Calculated properties

Crystal	Symmetry	Case	Method	Remark	Result	measured
ReNbS₄	-	free-standing 2D crystal, +0.8% biaxial strain in its plane	DFT-r2SCAN	-	harmonic mean of the directional hole effective masses 1.755 m0	-
Co4GeSi3	R3	at 3 GPa	PBE+SOC	-	theoretical energy band gap 0.00 eV	-
Pt₃TiSe₈	C2/m	-1.2% biaxial strain in the (100) plane	r²SCAN+D3(BJ)	-	largest Ti–ligand distance in the first coordination shell 2.569 angstrom; strain perpendicular to the (100) plane 2.575 %	-
Dy2Cr2O7	I41/a	-	PBE+U	-	formation energy per atom -2.97 eV per atom	-
ZnGaAlO₄	R3m	-	PBE+D3(BJ)	-	theoretical minimum direct band gap 1.735 eV	-
GaIn₅Sb₃As₃	Cm	-	rSCAN	doubtful: it includes the strain energy of another functional's geometry	formation energy per atom -0.28 eV per atom	-
NbTaLiNaO₆	R3	-	SevenNet-l3i5+D3(BJ) (machine-learned potential)	-	second-order elastic constant C44 25.85 GPa; Poisson's ratio (Voigt–Reuss–Hill average) 0.302; longitudinal sound speed in the polycrystalline material 5.048 km/s; polycrystalline shear wave velocity 2.688 km/s; Debye temperature ΘD from the average sound velocity 390.2 K	-
cubic perovskite potassium trifluorozincate	-	-	DFT-PBE	-	εs 10.1	static permittivity 8.85
Cu₅Au₃O₄	C2	-	SevenNet-l3i5 (machine-learned potential)	-	bulk modulus B0 89 GPa	-
VTiZr₂C₄	Pmmm	+2% uniaxial strain along [100]	DFT-PBE	-	theoretical energy band gap 0.00 eV	-
SrSnPb2	P4/mmm	at 1 GPa	r²SCAN+D3(BJ)	doubtful	average DOS within approximately ±0.2 eV of the Fermi level 0.368 states/eV per atom; mean Fermi speed 5.024 10⁵ m/s	-
NbScN₂O	Cmmm	+2% uniaxial strain along [010]	DFT-PBE	-	average volume per atom 16.6 A^3/atom	-
dhcp aluminium	-	+2.25% shear strain between [1-100] and [11-20]	DFT (LDA)	without LO-TO splitting	highest phonon wavenumber at q = 0 (without LO–TO splitting) 321 1/cm	-
ZrN	P63/mmc	+0.5% uniaxial strain along [0001]	DFT-PBEsol	-	average volume per atom 11.8 A^3/atom	unstrained ZrN (Fm-3m): volume 11.99 Å³/atom (diffraction)
fcc elemental tin	-	-	DFT (LDA)	-	average DOS within approximately ±0.2 eV of the Fermi level 0.525 states/eV per atom	-
HfCr₂CN₂	I4/mmm	-	DFT-PBE	not the ground state	average volume per atom 10.3 A^3/atom	-
GeSn₂C₂	R3m	-	r²SCAN+rVV10	-	average DOS within approximately ±0.2 eV of the Fermi level 0.105 states/eV per atom	-
PtZrSi₂	Pmn2₁	+1.5% biaxial strain in the (001) plane	DFT (LDA)	-	average volume per atom 15.5 A^3/atom	-
10H-zinc(II) sulfide	P6₃mc	+1.6% biaxial strain in the (0001) plane	MACE-MPA-0 (machine-learned potential)	-	average volume per atom 20.7 A^3/atom	unstrained ZnS (10-layer polytype, P63mc): volume 19.76 Å³/atom (diffraction)
TaBiPb₂O₆	P4/mmm	-	DFT (LDA)	-	formation energy per atom -1.80 eV per atom	-
CrKSe₂	R-3m	+0.5% biaxial strain in the (0001) plane	DFT-PBE	-	net magnetic moment μ 0.75 Bohr magnetons per atom	unstrained CrKSe2 (R-3m): saturation moment per atom 0.6825 μB (in a saturating field, 2 K, vibrating-sample magnetometry)
SiGe	P-6m2	-	DFT-PBE	-	length of lattice vector a 3.944 angstrom; c 6.509 angstrom; mass per unit volume 3.815 g cm⁻³; ⟨dNN⟩ 2.399 angstrom	-
Bi₂PbBa₂	Cmc2₁	-	PET-OMat-S (machine-learned potential)	-	bulk modulus B0 19 GPa	-
Y₂MgGeS₆	P-6m2	at 4 GPa	DFT-PBE	-	length of lattice vector a 4.175 angstrom; c 14.80 angstrom; mass per unit volume 3.472 g cm⁻³; ⟨dNN⟩ 2.464 angstrom; shortest bond length from Ge to its first coordination sphere 2.345 angstrom; largest Ge–ligand distance in the first coordination shell 2.410 angstrom	-
eta-InCu₂	-	at 6 GPa	DFT-PBE	-	length of lattice vector a 4.399 angstrom; c 5.274 angstrom; mass per unit volume 9.087 g cm⁻³; ⟨dNN⟩ 2.572 angstrom	InCu2 (Ni2In type, P63/mmc) at ambient pressure: a = 4.278, c = 5.249 Å
Pb₂SnSi₃Ge₆	P31m	-2.4% biaxial strain in the (0001) plane	DFT (LDA)	doubtful	strain energy per atom 13.95 meV per atom	-
Ti₃ZrSi₂Ge₂	Pm	-	DFT-r2SCAN	-	average volume per atom 16.1 A^3/atom	-
CrNaTeS₄	P2/m	-4.5% uniaxial strain along [010]	SevenNet-0 (machine-learned potential)	-	average volume per atom 23.2 A^3/atom	-
VBaO₂S	Pmm2	+2.25% uniaxial strain along [010]	DFT-PBE	doubtful	strain energy per atom 2.176 meV per atom	-
WSeS (tungsten sulfide selenide)	P-6m2	-2.25% uniaxial strain along [11-20]	GFN1-xTB (tight binding)	doubtful	average electron effective mass 0.77 m0	-
HfLi₈O₆	R-3	+2% biaxial strain in the (0001) plane	HSE06@PBE	-	theoretical energy band gap 6.89 eV	-
Cd₂CuAg	P4/mmm	-	DFT-PBE	-	mass per unit volume 9.166 g cm⁻³; ⟨dNN⟩ 2.830 angstrom; length of lattice vector a 3.121 angstrom; c 7.368 angstrom; average Cd-site bond length (13 nearest neighbors) 2.992 angstrom	-